Benchmark for pharmacolite (CaHAsO4·2H2O)

Density: calculated: r2SCAN+rVV10 2.84 g/cm³ | experiment: 2.754 g/cm³ (pharmacolite, single crystal, 288 K, artificial crystals); 2.68 g/cm³ (pharmacolite, monoclinic); 2.71 g/cm³ (pharmacolite, synthetic)
Volume: calculated: r2SCAN+rVV10 9.72 Å³/atom | experiment: 10.11 Å³/atom (diffraction)